Experiment gives Co2Si (Pnma) a formation enthalpy of -115.4 kJ/mol. When orthorhombic Co2Si is calculated with PBEsol, the energy of formation is -0.5 eV per atom.
Measurements on Cl2 Ni1 (R-3m) find an ordered moment of 2.11 μB (for Ni). When Cl2 Ni1 (Pnnm, No. 58) is calculated with r²SCAN+U, the largest atomic moment is 1.67 μB, the magnetisation is 0.00 T and the lead of parallel spins over the best other order is -40 meV per magnetic atom.
We ran r²SCAN on Co4 Fe1 Hf1 Sn2 (R-3m, No. 166) and found that its volume is 14 Å³ per atom.
Experimentally, Li2Ca (P63/mmc) has a formation enthalpy of -8.1 kJ/mol, or -0.028 eV per atom (by solution calorimetry). When C14 Laves phase Li2Ca is calculated with r²SCAN, the energy of formation is 0.0 eV per atom.
We ran r²SCAN+U+rVV10 on BaYCo2O5 (P4/mmm) and found that its largest atomic moment is 2.22 μB, its magnetisation is 0.00 T, its size of the spin polarisation at Fermi level is 0.0 % and its lead of parallel spins over the best other order is -30 meV per magnetic atom.
We ran the learned potential PET-MAD, at its own relaxed structure and not DFT's on Rh2SiTe2 (P21/m) and found that its volume by a learned potential is 20.47 Å³ per atom, its formation energy by a learned potential is -0.478 eV per atom and its energy above rivals by a learned potential is 138 meV per atom.
When As1 Pd1 Sr2 (Fm-3m, No. 225) is calculated with r²SCAN, the energy of formation is -0.9 eV per atom.
When LiMnCrF6 (Immm) is calculated with PBE, the calculated band gap is 1.4 eV.